Computed values

Q: What does optB88-vdW give for a neutral hydrogen interstitial defect in α-cristobalite germanium oxide (supercell size: 24 atoms)?
A: The calculated max. energy gap near EF is 2.973 eV and the calculated HOMO-LUMO gap is 0.000 eV.
Experiment gives undoped GeO2 (rutile, P42/mnm) a band gap of 4.68 eV.

Task: estimate the r2SCANh result for chalcopyrite AgAlSe2 (I-42d).
Answer: calculated max. energy gap near EF 2.417 eV and calculated HOMO-LUMO gap 2.417 eV
In the lab, it shows a band gap of 2.55 eV.

Q: What does DFT-HSE06 give for tetragonal SrTiO3 (I4/mcm)?
A: The calculated max. energy gap near EF is 3.353 eV and the calculated HOMO-LUMO gap is 3.353 eV.
Measurements on it find a band gap of 3.26 eV (perovskite, single crystal, 3 K, optical absorption).

Q: What does DFT-PBEsol give for a germanium-for-boron substitution in magnesium boronitride (P6_3/mmc, #194) (16.7% Ge substitution) (remark: doubtful)?
A: The calculated max. energy gap near EF is 0.692 eV.

Task: estimate the DFT-HSE06 result for a chlorine-for-bromine substitution in EuBrI (Pnma, #62) (1/8 substitution).
Answer: calculated max. energy gap near EF 2.916 eV, calculated HOMO-LUMO gap 2.916 eV, net magnetic moment of the simulation cell (spin only) 56 μ_B and maximum site-projected spin moment 6.965 μ_B

Q: What does optB88-vdW give for Ir substituting for Ge in HfGeO4 (I41/a) (12.5% Ir) (remark: doubtful)?
A: The calculated max. energy gap near EF is 1.448 eV.

Task: estimate the DD-RSH-CAM result for Cr substituting for Fe in rhombohedral BiFeO3 (R3c) (1 in 6).
Answer: calculated max. energy gap near EF 4.026 eV, calculated HOMO-LUMO gap 4.026 eV, net magnetic moment of the simulation cell (spin only) 2 μ_B and maximum site-projected spin moment 4.358 μ_B

Q: What does DFT-HSE06 give for Sc4Al3N7 (Cm, #8)?
A: The calculated max. energy gap near EF is 1.652 eV and the calculated HOMO-LUMO gap is 1.652 eV.

Q: What does DD-r2SCANH give for a cobalt-for-aluminum substitution in Ag2Al2Se3Te (C2, #5) (12.5% Co substitution) (remark: doubtful: the moment doesn't fit the electron count, so bands are partly filled on this k-mesh)?
A: The calculated max. energy gap near EF is 1.722 eV, the calculated HOMO-LUMO gap is 0.000 eV, the net magnetic moment of the simulation cell (spin only) is 2.5 μ_B and the maximum site-projected spin moment is 2.425 μ_B.

Q: What does GW (G₀W₀@r2SCAN) give for a tin-for-germanium substitution in thortveitite-type scandium digermanate (C2/m, #12) (1/6 substitution)?
A: The calculated max. energy gap near EF is 6.329 eV and the calculated HOMO-LUMO gap is 6.329 eV.

Q: What does B3LYP give for Mg3MnO4 (Pmmm, #47)?
A: The calculated max. energy gap near EF is 4.318 eV, the calculated HOMO-LUMO gap is 4.318 eV and the maximum site-projected spin moment is 4.481 μ_B.

Task: estimate the HSEsol+SOC result for a neutral selenium monovacancy (site 1 of 3) in HgZn5S3Se3 (Pmm2, #25) (supercell size: 24 atoms).
Answer: calculated max. energy gap near EF 2.260 eV and calculated HOMO-LUMO gap 2.260 eV